According to PBEsol, hexagonal Al2BN3 (No. 186) has an average volume per atom of 9.0 Å^3/atom.
According to r²SCAN, trigonal AlBP2 (No. 156) has a formation energy per atom of -0.31 eV atom⁻¹.
According to revTPSS, trigonal CoNiSi (No. 156) has a magnetic moment of 0.18 μB/atom.
According to SevenNet-0 (machine-learned potential), monoclinic Sn3GeSi2N8 (No. 6) has a bulk modulus B0 of 137 GPa.
At the HSE06 level, tetragonal K2CuCl4 (No. 123) (fixed K2PdCl4 cell) shows a largest on-site spin moment of 0.591 μB.
At the SevenNet-0 (machine-learned potential) level, monoclinic CoRuNi2Ge4 (No. 6) (-1.2% [010] uniaxial strain) (remark: doubtful: it relaxed to a cell whose proportions differ from the given one's by over 8%) shows an average volume per atom of 13.9 Å^3/atom.
According to PET-OMat-S (machine-learned potential), rhombohedral GaBN2 (No. 160) (pressurized to 20 GPa) has an average volume per atom of 8.1 Å^3/atom.
At the PBE level, an isolated sheet of TlI (+0.5% in-plane biaxial strain) shows a calculated minimum direct band gap of 2.768 eV.
According to BLYP, HfO2 (P42/nmc) has an average volume per atom of 11.8 Å^3/atom. In experiments on HfO2 (P21/c), the volume is 11.53 Å³/atom (diffraction).
At the LDA level, wurtzite SiGe shows a bulk modulus B0 of 86 GPa.
At the PBE+U level, tetragonal La2MnHfO6 (No. 123) shows a magnetic moment of 0.46 μB/atom.
According to PBEsol, rhombohedral Ga3AlO6 (No. 146) (+1.2% [11-20] uniaxial strain) (remark: doubtful) has an orientationally averaged effective hole mass (harmonic average) of 1.454 m₀.
At the PBE0 level, trigonal Pb2MgS2Se (No. 164) ((0001) biaxial strain, ε = +3%) shows a calculated Eg of 1.78 eV.
According to PBEsol, rhombohedral KLiTa2O6 (No. 155) (pressurized to 1.5 GPa) has a lattice constant a of 5.466 Å, a unit cell dimension c of 13.72 Å, a ρ of 7.073 g/cm3, an average nearest-neighbor distance ⟨dNN⟩ of 2.062 Å, a minimum first-shell distance around O of 1.968 Å and a longest center-to-vertex distance in the O coordination polyhedron of 1.997 Å.
At the PBE level, tetragonal Sr2TiNbO6 (No. 123) shows a formation energy per atom of -3.00 eV atom⁻¹.
At the PET-OMat-S (machine-learned potential) level, fcc Ir (Fm-3m) shows a bulk modulus B0 of 334 GPa. In experiments on Ir (Fm-3m), the bulk modulus is 341 GPa (fcc, 300 K, neon pressure medium, to 70 GPa, XRD compression).